## Cd3Hg3Se2Te4 (Cm)
DFT-HSE06 results
average volume per atom: 33.2 Å³ per atom

## W3Au (Pm-3n)
DFT-PBEsol results
average volume per atom: 15.8 Å³ per atom

## K2Li4UO6 (P-3m1)
MACE-MPA-0 (machine-learned potential) results
average volume per atom: 14.3 Å³ per atom
measured: volume 13.64 Å³/atom (diffraction)

## L10 CoPd
PET-OMat-S (machine-learned potential) results
average volume per atom: 13.3 Å³ per atom